Within DFT (LDA), sodium silver chloride (NaAgCl2) (space group No. 164) (-2.25% biaxial strain parallel to (0001)) is found to have a strain energy of 2.263 meV atom⁻¹ and an average in-plane stress (σxx + σyy)/2 (tensile > 0) of -0.855 GPa.

Within DFT-PBEsol, intermetallic Ca5Bi3 (space group No. 193) is found to have a cell volume per atom of 31.5 A^3/atom.

Within DFT-PBEsol, barium hafnium zirconium oxide (Ba2HfZrO6) (space group No. 225) (-3% biaxial strain parallel to (001)) is found to have a ρ of 7.650 g/cm3, a mean nearest-neighbour distance of 2.205 Å, a distance from barium to the closest atom in its first coordination shell of 2.862 Å, a longest Ba–neighbour distance in the first coordination sphere of 2.932 Å and a (001) out-of-plane strain of 1.674 %.

potassium lanthanum titanium oxide (KLaTi2O6) (space group No. 25) was studied in SevenNet-0 (machine-learned potential), where its heat of formation equals -3.09 eV atom⁻¹.

Within PET-OMAD-S (machine-learned potential), Sc6FeSb2 (space group P-62m) (-1% biaxial strain in the (0001) plane) is found to have a strain energy of 1.643 meV atom⁻¹ and an average in-plane stress (σxx + σyy)/2 (tensile > 0) of -1.255 GPa.

Within DFT-PBE, intermetallic Ti2MoFe (space group No. 10) (under uniaxial strain of -1% in the [001] direction) is found to have a DOS within ~0.2 eV of EF of 1.121 states/eV per atom, an average electron speed at the Fermi level of 3.101 10⁵ m/s, a spin polarization around the Fermi energy of -2.16 %, a largest atomic spin magnetic moment of 0.847 μB, a strain energy of 0.664 meV atom⁻¹ and an applied uniaxial stress (σ > 0 for tension) of -1.384 GPa.

Sc2Al3B3N8 (space group No. 6) (under 2 GPa) was studied in DFT-r2SCAN, where its directionally averaged hole effective mass (harmonic mean) equals 1.354 m₀.

Within r2SCAN+rVV10, Ta2WCN2 (space group No. 38) (under uniaxial strain of +3% in the [010] direction) is found to have a DOS within ~0.2 eV of EF of 0.136 states/eV per atom, a strain energy of 13.87 meV atom⁻¹ and an applied uniaxial stress (σ > 0 for tension) of 13.04 GPa.

Li4Tl2CSe (space group No. 166) was studied in LAK (remark: doubtful: it includes the strain energy of another functional's geometry), where its heat of formation equals 0.08 eV atom⁻¹.

When Si (Fd-3m) is measured, the highest zone-centre phonon is 520 cm⁻¹ (diamond cubic, single crystal, micro-Raman). Within GFN1-xTB (tight binding), c-Si (remark: without LO-TO splitting) is found to have a top zone-centre optical mode of 440 cm^-1.

cobalt telluride (CoTe) (space group No. 194) (under 2 GPa) was studied in DFT (LDA), where its cell volume per atom equals 16.5 A^3/atom.

Within r2SCAN+rVV10, MnAsTe3 (space group No. 12) (keeping the MnPTe3 lattice) is found to have a DOS within ~0.2 eV of EF of 0.322 states/eV per atom and a largest atomic spin magnetic moment of 3.330 μB.